Calculated properties

Within DFT-PBEsol, SrMg2NiF8 [No. 10] is found to have a bulk modulus K of 88 GPa. Within DFT-PBEsol, Sc4AsSb2Bi [No. 10] is found to have a mean density of states in a window of roughly ±0.2 eV centred on EF of 0.190 states/eV per atom. Within LDA (VWN), AgCuCdSiSe4 [No. 82] is found to have a calculated lowest direct bandgap of 0.145 eV. Within DFT-r2SCAN, Sr2CaAl7 [No. 115] (remark: doubtful) is found to have a mean density of states in a window of roughly ±0.2 eV centred on EF of 0.314 states/eV per atom. Within GFN1-xTB (tight binding), Al5B2P2As5 [No. 160] (under biaxial strain of +2% in the (0001) plane) is found to have a cell volume per atom of 19.5 Å³/atom. A15 Nb3Sn [Pm-3n] (+1.6% uniaxial strain along [001]) was studied in DFT-PBEsol, where its mean density of states in a window of roughly ±0.2 eV centred on EF equals 1.294 states/eV per atom, its E_strain equals -0.581 meV atom⁻¹ and its uniaxial stress (tension positive) equals 1.696 GPa. Within r2SCAN+SOC, Cs2InCrI6 [No. 225] (remark: not the ground state) is found to have a maximum atom-resolved spin moment of 3.266 μ_B and a largest absolute orbital contribution to an atom's magnetic moment of 0.052 μ_B. Within DFT-HSE06, zircon-type scandium orthovanadate (+3% (001) biaxial strain, out-of-plane dimension fixed) is found to have an average nearest-neighbor distance of 1.793 Å, a smallest first-neighbour distance of vanadium of 1.706 Å and a longest V–neighbour distance in the first coordination sphere of 1.706 Å. alpha-rhombohedral elemental boron (ε_[11-20] = +1.6%, uniaxial) was studied in DFT-PBEsol (remark: doubtful), where its effective mass of electrons equals 0.69 m₀. In the lab, unstrained B (β-rhombohedral, R-3m) shows an electron mass of 4.5 m_e. Fe3Si2 [R-3m] was studied in MACE-MPA-0 (machine-learned potential), where its second-order elastic constant C44 equals 65.95 GPa, its Poisson's ratio (Voigt–Reuss–Hill average) equals 0.280, its longitudinal sound velocity vl (polycrystalline) equals 6.333 km/s, its isotropic aggregate VS equals 3.503 km/s and its Debye characteristic temperature from elastic data equals 503.0 K. MgZnSe2 [Aem2] was studied in PET-MAD-S 1.6 (machine-learned potential), where its bulk modulus K equals 54 GPa. Within DFT-PBEsol, TaZn7 [No. 225] is found to have a mean density of states in a window of roughly ±0.2 eV centred on EF of 0.284 states/eV per atom. Au7Cu [No. 65] was studied in HISS (remark: doubtful: it relaxed to a cell whose proportions differ from the given one's by over 8%), where its cell volume per atom equals 16.9 Å³/atom. Within PBEsol+SOC, AuNdO2 [No. 166] is found to have a magnetic moment of 0.71 Bohr magnetons per atom. Within rev-vdW-DF2, Al2NP [No. 160] is found to have a cell volume per atom of 15.2 Å³/atom. Within DFT-r2SCAN, trichromium dicarbide (Cr3C2) [No. 63] is found to have a length of lattice vector a of 2.812 Å, a unit-cell edge length b of 9.171 Å, a c of 6.837 Å, a mass density of 6.781 g/cm^3, an average nearest-neighbor distance of 1.952 Å and a smallest first-neighbour distance of chromium of 1.930 Å. Experiment gives Cr3C2 (tongbaite, Pnma) a density of 6.65 g/cm³ (single crystal, calculated from the unit cell). Within DFT-PBEsol, Cu2HgPbSe2Te2 [No. 5] (lattice parameters set to Cu2HgGeSe2Te2 values) is found to have a mean density of states in a window of roughly ±0.2 eV centred on EF of 0.182 states/eV per atom. InGa2TiP4 [No. 111] was studied in HLE17, where its magnetic moment equals 0.12 Bohr magnetons per atom. Pb2CaNBi [P4/mmm] was studied in DFT-r2SCAN, where its mass density equals 8.882 g/cm^3, its average nearest-neighbor distance equals 2.688 Å, its length of lattice vector a equals 5.146 Å, its c equals 4.783 Å and its avg. NN distance at the Bi site (12 neighbors) equals 3.555 Å. Within DFT-HSE06, Ba2SnTiO6 [No. 225] (ε_[110] = -3%, uniaxial) is found to have a calculated lowest direct bandgap of 4.681 eV, an E_strain of 11.15 meV atom⁻¹ and a uniaxial stress (tension positive) of -8.827 GPa. Ti2Fe [No. 139] (under biaxial strain of +1% in the (110) plane) was studied in DFT-r2SCAN, where its mean density of states in a window of roughly ±0.2 eV centred on EF equals 1.087 states/eV per atom, its mean magnitude of the group velocity on the Fermi surface equals 2.577 10⁵ m/s, its E_strain equals 1.574 meV atom⁻¹ and its average of the two in-plane principal stresses (tension taken as positive) equals 2.206 GPa. Within DFT-PBEsol, Ga2Sc3N5 [No. 12] is found to have an effective mass of electrons of 0.46 m₀. Within SevenNet-l3i5+D3(BJ) (machine-learned potential), 3R-copper indium oxide (ε_[1-100] = -1.5%, uniaxial) is found to have a cell volume per atom of 13.8 Å³/atom. In experiments on unstrained CuInO2 (R-3m), the volume is 13.60 Å³/atom (diffraction). Zr12Al5GaN6 [No. 189] was studied in DFT-PBEsol, where its cell volume per atom equals 16.0 Å³/atom.